Crystal; Space group; System; Functional; Remark; Result; lab value
P3N5; No. 14; -; hybrid DFT (HSE06); -; calculated least direct gap 4.45 eV; -
NaNiPO4; Fdd2; -; hybrid DFT (HSE06); -; "calculated least direct gap 4.75 eV; density 3.85 g/cm³; energy above competing phases 62 meV/atom"; -
Co2InAlO6; No. 62; spin-restricted; r2SCAN+U; -; calculated least direct gap 1.95 eV; -
CaAgTe2; No. 14; -; DFT (r2SCAN); -; calculated least direct gap 0.92 eV; -
SrAg2F4; No. 123; -; hybrid DFT (HSE06); -; "calculated least direct gap 2.53 eV; calculated band gap with spin-orbit coupling 2.33 eV"; -
Bi4Fe2O9; No. 5; -; hybrid DFT (HSE06); -; calculated least direct gap 2.91 eV; -
PbO2; No. 164; -; hybrid DFT (HSE06); -; "calculated least direct gap 1.44 eV; calculated band gap with spin-orbit coupling 1.36 eV"; PbO2 (β, P42/mnm): optical gap = 1.7 eV
CrOsO4; P21212; -; hybrid DFT (HSE06); -; calculated least direct gap 1.90 eV; -
YTa3N6; No. 146; -; DFT (r2SCAN); -; calculated least direct gap 2.20 eV; -
NiTi2NbN5; No. 4; -; DFT (r2SCAN); -; calculated least direct gap 0.38 eV; -
Ba2PtHfO6; Fm-3m; -; DFT (r2SCAN); -; calculated least direct gap 2.11 eV; -
Fr4RbAu5; I4/m; -; hybrid DFT (HSE06); -; "calculated least direct gap 2.19 eV; calculated band gap with spin-orbit coupling 2.11 eV"; -
CaAs2Se4; No. 14; -; DFT (r2SCAN); -; calculated least direct gap 1.50 eV; -
Lu3CuO5; P-3c1; -; DFT (r2SCAN); -; calculated least direct gap 2.64 eV; -
Bi2Mg10Te7; No. 4; -; hybrid DFT (HSE06); -; calculated least direct gap 2.01 eV; -
RhBO3; No. 167; -; hybrid DFT (HSE06); -; "calculated least direct gap 3.28 eV; calculated band gap with spin-orbit coupling 3.17 eV"; -
Sr2MgGe2O7 melilite; -; -; hybrid DFT (HSE06); -; calculated least direct gap 5.58 eV; -
TaSiO4; No. 62; -; DFT (r2SCAN); -; calculated least direct gap 1.41 eV; -
Th2WSiN6; R-3; -; hybrid DFT (HSE06); -; calculated least direct gap 1.76 eV; -
orthorhombic SiP; Cmc21; -; hybrid DFT (HSE06); -; calculated least direct gap 1.99 eV; band gap = 1.71 eV
AlTaWO7; Cc; -; r2SCAN+rVV10; -; calculated least direct gap 3.21 eV; -
LaCu3O2(CO3); No. 156; -; r2SCAN+rVV10; -; calculated least direct gap 1.32 eV; -
Sr2Pr2FeGa2ReO12; No. 15; -; hybrid DFT (HSE06); 4f levels left out; calculated least direct gap 1.57 eV; -
Li5MgSbTe2; Imm2; -; hybrid DFT (HSE06); -; "calculated least direct gap 2.36 eV; calculated band gap with spin-orbit coupling 2.19 eV"; -